{"formula": "ThMn2B2", "sg": "I4/mmm", "xc": "r2SCAN", "magnetic moment [μB/atom]": 0.77}
{"formula": "CsAlTiO4", "sg": "F-43m", "xc": "PBE", "density [g/cm³]": 3.17, "energy above competing phases [meV/atom]": 11, "cohesive energy [eV/atom]": 5.95}
{"formula": "ScCoC2", "sg": "P4/nmm", "xc": "r2SCAN+rVV10", "magnetic moment [μB/atom]": 0.00}
{"formula": "Li2CrNbO4", "sg": "P63/mmc", "xc": "r2SCAN", "magnetic moment [μB/atom]": 0.00}
{"formula": "Li2GdPt2As2", "sg": "R-3m", "xc": "r2SCAN", "remark": "the magnetic order is undecided", "largest atomic moment [μB]": 7.04, "magnetisation [T]": 0.00, "size of the spin polarisation at Fermi level [%]": 0.0, "lead of parallel spins over the best other order [meV per magnetic atom]": -1}
{"formula": "Mg4RhPt3", "sg": "P4/mmm", "case": "no spin", "xc": "r2SCAN", "volume [Å³/atom]": 15.2}
{"formula": "CuNiF6", "sg": "P-1", "xc": "r2SCAN", "density [g/cm³]": 4.53, "energy above competing phases [meV/atom]": 19, "cohesive energy [eV/atom]": 3.52, "states at Fermi level [per eV per atom]": 0.26}
{"formula": "TlIO3", "sg": "R3m", "xc": "r2SCAN+rVV10", "theoretical band gap [eV]": 2.97}
{"formula": "K2TcBr6", "sg": "Fm-3m", "xc": "r2SCAN+rVV10", "largest atomic moment [μB]": 2.20, "magnetisation [T]": 0.00, "lead of parallel spins over the best other order [meV per magnetic atom]": -16}
{"formula": "Li4ScCoSn2", "sg": "R3m", "xc": "r2SCAN", "volume [Å³/atom]": 17.0}
{"formula": "HgS", "sg": "C2/c", "xc": "r2SCAN+rVV10", "volume [Å³/atom]": 24.3, "lab value": "HgS (F-43m): volume 25.05 Å³/atom (diffraction)"}
{"formula": "ordered Rb0.25K0.75Cl", "sg": "Im-3m", "xc": "HSE06", "theoretical least direct gap [eV]": 6.45}